GaYMg [P$\bar{6}$2m]
functional: PET-OMAD-S (machine-learned potential)
volume: 22 Å³ per atom
observed: volume 22.47 Å³/atom (293 K, diffraction)

Ag$_{3}$Zn [P6$_{3}$/mmc], $\mathrm{V_{Zn}}^{0}$, 24-atom cell, Zn-rich growth conditions
functional: LDA
remark: doubtful
ΔE$_{f}$: 1.0 eV

MnB$_{2}$ [P6/mmm]
functional: SevenNet-0 (machine-learned potential)
remark: not the ground state
volume: 7 Å³ per atom
observed: volume 7.93 Å³/atom (diffraction)

stishovite (SiO$_{2}$)
functional: revPBE+D3(BJ)
remark: doubtful: it includes the strain energy of another functional's geometry
formation enthalpy: -2.7 eV atom⁻¹
observed: formation enthalpy -874.4 kJ/mol (stishovite, 298 K)

SnPd$_{2}$Li [Fm$\bar{3}$m]
functional: PBEsol
DOS within ~0.4 eV of E$_{F}$: 0.416 states/eV per atom

ordered In$_{0.25}$Ga$_{0.75}$P$_{0.5}$Sb$_{0.5}$ [Cm]
functional: PBEsol
a-axis length: 7.213 Å
cell parameter along the b axis: 4.168 Å
cell length c: 13.83 Å
crystal density: 5.105 g/cm³
average nearest-neighbor distance ⟨d$_{NN}$⟩: 2.500 Å
average distance from In to its 4 nearest neighbors: 2.552 Å

Hf$_{6}$C$_{5}$ [C2/m]
functional: PET-MAD-S 1.6 (machine-learned potential)
formation enthalpy: -1.1 eV atom⁻¹

Cu$_{3}$Co$_{2}$ [R$\bar{3}$m]
functional: EAM (force field)
elastic constant C$_{44}$: 48.31 GPa
ν (Hill average): 0.312

GaRu$_{2}$P [P2$_{1}$], (100) slab, 14.3 Å thin film
functional: PET-MAD-S 1.6 (machine-learned potential)
surface formation energy: 2.2 J m⁻²

AlGaNP [R3m]
functional: LDA
lowest ω$_{opt}$(Γ) (< 0 if imaginary): 119.4 1/cm

4H-Ge
functional: rSCAN
theoretical smallest valence-to-conduction band gap at the same k-point: 0.262 eV

GaAlO$_{3}$ [R3c]
functional: mBJ
hole conductivity effective mass (directional harmonic mean): 1.671 m_e

SrF2, (111) film, about 10 Å thick, with Cl for the outermost F
functional: PBEsol
average nearest-neighbor distance ⟨d$_{NN}$⟩: 2.569 Å
distance between the outermost atomic planes: 9.836 Å
distance from a substituent to the closest unsubstituted atom of the slab: 2.824 Å

diamond cubic Si [Fd-3m], (110) surface, 7.7 Å film, hydrogen-capped
functional: PBEsol
valence band maximum below the vacuum level: 4.7 eV

luzonite-type In$_{0.75}$Ga$_{0.25}$As [P$\bar{4}$3m], $\mathrm{Ga_{As}}^{0}$, 32-atom supercell, elemental reference states
functional: PBE
remark: doubtful: it includes the strain energy of another functional's geometry
ΔE$_{f}$: 2.0 eV

ordered MoPtS$_{0.5}$Se$_{2}$Te$_{1.5}$ [Pm]
functional: rev-vdW-DF2
formation enthalpy: -0.2 eV atom⁻¹